Simulation summary

Task: estimate the HSE result for AgNdBaTe₂Se [Cmcm] (remark: 4f levels left out).
Answer: calculated minimum direct band gap 1.89 eV, calculated band gap in the presence of spin-orbit coupling 1.24 eV and calculated smallest same-k valence-to-conduction gap with SOC 1.70 eV

Q: What does HSE give for Cs₂SiSeS₂ [C2/m]?
A: The calculated minimum direct band gap is 3.87 eV and the calculated band gap in the presence of spin-orbit coupling is 3.75 eV.

Task: estimate the HSE result for RbPbI2F [P4/mmm].
Answer: calculated minimum direct band gap 2.12 eV, calculated band gap in the presence of spin-orbit coupling 1.05 eV and calculated smallest same-k valence-to-conduction gap with SOC 1.05 eV

Task: estimate the HSE result for Sr₃SeS₂ [Immm].
Answer: calculated minimum direct band gap 3.70 eV and calculated band gap in the presence of spin-orbit coupling 3.19 eV

Task: estimate the HSE result for In₂CeNaI₆ [R3].
Answer: calculated minimum direct band gap 3.35 eV

Task: estimate the HSE result for NbYSr₂O₆ [Fm3̄m].
Answer: calculated minimum direct band gap 4.53 eV and calculated band gap in the presence of spin-orbit coupling 4.50 eV
Measurements on NbYSr2O6 (P21/c) find a band gap of 3.9 eV (powder, diffuse reflectance).

Task: estimate the HSE result for HfBa₂O₄ [Pbam].
Answer: calculated minimum direct band gap 4.46 eV, calculated band gap in the presence of spin-orbit coupling 4.40 eV and calculated smallest same-k valence-to-conduction gap with SOC 4.45 eV

Task: estimate the HSE result for InCe₂K₃S₆ [C2/m].
Answer: calculated minimum direct band gap 2.55 eV